First-principles data

In experiments on Ta2O5 (phase not stated), the band gap is 3.9 eV.
Task: estimate the HSE06 hybrid DFT result for monoclinic Ta$_2$O$_5$ in C2/m, monoclinic.
Answer: theoretical E$_g$ 3.83 eV

Task: estimate the HSE06 hybrid DFT result for Bi2HgO4 in C2/m.
Answer: theoretical E$_g$ 3.04 eV

Task: estimate the r2SCAN+rVV10 result for hexagonal Na$_5$CaSnSb in P-6m2, hexagonal.
Answer: theoretical E$_g$ 0.52 eV

Task: estimate the HSE06 hybrid DFT result for monoclinic CoSiP$_3$ in P2$_1$, monoclinic.
Answer: theoretical E$_g$ 0.76 eV

Q: What does evGW0 give for tetragonal Zn$_4$SbPI$_2$ in I-4, tetragonal?
A: The theoretical E$_g$ is 2.74 eV.

In the lab, Sr3Al2O6 (Pa-3) shows a band gap of 6.3 eV.
Q: What does HSE06 hybrid DFT give for tetragonal Sr$_3$Al$_2$O$_6$ in I4/mmm, tetragonal?
A: The theoretical E$_g$ is 3.64 eV.

As measured, LaNbO4 (monoclinic fergusonite, C2/c) has a band gap of 4.35 eV (powder, UV-vis diffuse reflectance).
Task: estimate the HSE06 hybrid DFT result for orthorhombic LaNbO$_4$ in Cmc2$_1$, orthorhombic.
Answer: theoretical E$_g$ 4.42 eV

Task: estimate the HSE06 hybrid DFT result for rhombohedral Pb$_2$DyNbO$_6$ in R3, rhombohedral (remark: 4f levels left out).
Answer: theoretical E$_g$ 4.05 eV

Experimentally, Ag2HgI4 (I-4) has a band gap of 2.45 eV (nanostructure, diffuse reflectance).
Q: What does r2SCAN meta-GGA give for Ag2HgI4 in P-42m?
A: The theoretical E$_g$ is 1.44 eV.

Q: What does HSE06 hybrid DFT give for Be2B2O3 in I41/amd?
A: The theoretical E$_g$ is 0.58 eV.

Task: estimate the HSE06 hybrid DFT result for rhombohedral GeSb$_2$Se$_3$S in R3m, rhombohedral.
Answer: theoretical E$_g$ 0.68 eV

Task: estimate the DD-r2SCANH with spin-orbit coupling result for BaZnF4 in I41/a.
Answer: theoretical E$_g$ 10.86 eV

Q: What does HSE06 hybrid DFT give for rhombohedral RbSiH$_3$ in R3m, rhombohedral?
A: The theoretical E$_g$ is 3.49 eV.

Task: estimate the HSE06 hybrid DFT result for AgBiCdSe₃ in Imm2.
Answer: theoretical E$_g$ 0.62 eV

Task: estimate the HSE06 hybrid DFT result for NaBaNiH3 in P63/mmc.
Answer: theoretical E$_g$ 2.03 eV

Q: What does r2SCAN+rVV10 give for tetragonal AcMgBiAs in I4/mmm, tetragonal?
A: The theoretical E$_g$ is 0.00 eV.